DFT results

[DFT-PBE] chalcopyrite CuInSe2 [I-42d], (110) surface, 4.1 Å film: ionization potential = 5.06 eV [experimental value: CuInSe2 (I-42d): ionisation energy 5.65 eV (single crystal, (011) face, photoelectron spectroscopy)]
[DFT-PBEsol] orthorhombic In₃PAs₂ (100) [Imm2, orthorhombic], 6.4 Å thick film: ionization potential = 5.01 eV
[PBEsol+D3(BJ)] 1T-SnSSe, two-dimensional (2D) nanosheet, N = 2 layers (remark: doubtful): ionization potential = 5.77 eV
[DFT-PBE] NbVO5 [Cm], (010) surface, 9.2 Å film: ionization potential = 6.82 eV
[hybrid DFT (HSE06)] c-BAs (110), 10.2 Å thick film: ionization potential = 5.62 eV
[DFT (LDA)] alpha-cristobalite-like CO₂ (001), 16.9 Å thick film: ionization potential = 9.45 eV
[DFT-PBEsol] Hf₆Te₅SeS₆, two-dimensional (2D) nanosheet: ionization potential = 5.20 eV
[DFT-PBE] HfSiC2 [R3m], (11-20) surface, 9.9 Å film: ionization potential = 3.71 eV
[HSE06@PBE] trigonal In₂AlSb₃ (112̄0) [P3m1, trigonal], 6.8 Å thick film: ionization potential = 5.02 eV
[r2SCAN+D3(BJ)-ATM] monoclinic W₂S₃Se [C2/m, monoclinic], two-dimensional (2D) nanosheet, 1L (remark: doubtful): ionization potential = 5.55 eV
[DFT-PBE] GeSc2Te4 [I-4m2], (100) surface, 8.9 Å film: ionization potential = 4.76 eV
[DFT-PBEsol] HfZrS4 [P21/c], (010) surface, 12.5 Å film: ionization potential = 6.42 eV
[HSE06@PBE] monoclinic In₄TeSeS₂ [Cm, monoclinic], two-dimensional (2D) nanosheet, 1L (remark: doubtful): ionization potential = 6.00 eV
[DFT (LDA)] monoclinic FeAsS (010) [P2₁/c, monoclinic], 14.0 Å thick film (remark: doubtful): ionization potential = 4.94 eV
[PBE+D3(BJ)] trigonal SbI₃, two-dimensional (2D) nanosheet, 1L: ionization potential = 6.08 eV
[DFT-PBEsol] rhombohedral Y₂ScInN₄ (112̄0) [R3̄m, rhombohedral], 8.4 Å thick film: ionization potential = 3.43 eV